Computed values

At the PBE0 level, InB<sub>4</sub>NAs<sub>4</sub> (space group R3m, rhombohedral) (+2.4% biaxial strain in the (10-10) plane) shows an atomic volume of 15 Å3/atom. According to mBEEF, Sc<sub>3</sub>YS<sub>4</sub> (space group Pm-3m, cubic) has an E<sub>form</sub> of -2.0 eV/atom. At the HSE level, gallium suboxide (space group P6<sub>3</sub>mc, hexagonal) shows an E<sub>form</sub> of -0.8 eV/atom. When Ga2O (phase not stated) is measured, the formation enthalpy is -340 kJ/mol. According to DD-r2SCANH, SnAl<sub>2</sub>ZnO<sub>6</sub> (space group R3, rhombohedral) has a calculated energy band gap of 5.9 eV. According to HSE, lithium sodium sulfate (space group I-4, tetragonal) (on the lattice of NaLiSeO4) has a lowest zone-center optical phonon frequency (negative if imaginary) of 117.4 1/cm. At the mBEEF level, Al<sub>4</sub>N<sub>2</sub>AsSb (space group Pmm2, orthorhombic) shows an atomic volume of 17 Å3/atom. At the rSCAN level, Li2Be2PAs (space group P-6m2) shows an atomic volume of 15 Å3/atom. According to GW (G₀W₀@r2SCAN), Ag<sub>2</sub>BaGeSSe<sub>3</sub> (space group P1, triclinic) (-2% uniaxial strain along [100]) has a calculated energy band gap of 1.3 eV. According to BEEF-vdW, TaBS (space group R-3m) has an E<sub>form</sub> of -1.0 eV/atom. At the GGA-PBEsol level, SnRh<sub>5</sub> (space group R32, rhombohedral) shows a DOS within ~0.2 eV of E<sub>F</sub> of 1.587 states/eV per atom, an arithmetic mean of the Voigt and Reuss shear moduli of 80.05 GPa, an E<sub>VRH</sub> of 217.0 GPa, an elastic stiffness c11 of 378.3 GPa, an elastic stiffness c12 of 189.2 GPa and an elastic stiffness c13 of 177.5 GPa. At the HSE level, Pd<sub>2</sub>PtTi (space group P4/mmm, tetragonal) shows a calculated energy band gap of 0.0 eV. At the r2SCAN+D3(BJ) level, Al<sub>2</sub>Mg<sub>2</sub>Te<sub>4</sub>Se (space group P-3m1, trigonal) shows a calculated min. direct gap of 1.521 eV. According to DFT-LDA, Rb<sub>2</sub>TeF<sub>4</sub>Br<sub>2</sub> (space group I4/mmm, tetragonal) (remark: doubtful) has an electron effective mass m* of 0.41 m0. At the BEEF-vdW level, AgAl<sub>2</sub>BaGe (space group I4mm, tetragonal) (remark: doubtful: it includes the strain energy of another functional's geometry) shows an E<sub>form</sub> of -0.3 eV/atom. According to HSE06+D3, AlBr<sub>2</sub> (space group C2/m, monoclinic) (on the lattice of GaBr2) has a calculated min. direct gap of 4.533 eV. At the r²SCAN level, D022 Pt<sub>3</sub>V (space group I4/mmm, tetragonal) (+1% biaxial strain in the (100) plane) shows a net spin moment of 0.3 μB/atom. As measured, unstrained Pt3V (I4/mmm) has a saturation moment per atom of 0.025 μB (4.2 K, high-field magnetization to 150 kOe). At the PET-OMAD-S (machine-learned potential) level, MgCd<sub>4</sub>Se<sub>5</sub> (space group I-4m2, tetragonal) shows an E<sub>form</sub> of -0.7 eV/atom. At the r2SCAN+D3(BJ)-ATM level, BiSrBO<sub>4</sub> (space group C2/m, monoclinic) shows an E<sub>form</sub> of -2.4 eV/atom. According to PET-OMat-S+D3(BJ) (machine-learned potential), HgAg<sub>2</sub>GeTe<sub>4</sub> (space group I-42m, tetragonal) (+1.5% biaxial strain in the (100) plane) has an atomic volume of 32 Å3/atom. At the SCAN level, calcium magnesium oxide (space group P4/nmm, tetragonal) shows an atomic volume of 13 Å3/atom. At the PET-MAD-S 1.6 (machine-learned potential) level, In5GaAsPSb4 (space group Cm) (+0.5% uniaxial strain along [100]) (remark: without LO-TO splitting) shows an ω<sub>max</sub>(Γ) of 290 1/cm. According to GGA-PBEsol, BiHf<sub>4</sub>Zn<sub>4</sub>Sb<sub>3</sub> (space group I4mm, tetragonal) has a calculated energy band gap of 0.0 eV. According to SevenNet-0 (machine-learned potential), CdSiF<sub>6</sub> (space group R-3, rhombohedral) has an atomic volume of 14 Å3/atom. At the PET-MAD-S 1.6 (machine-learned potential) level, Li<sub>3</sub>RbCsI<sub>5</sub> (space group Cm, monoclinic) shows a B<sub>0</sub> of 12 GPa.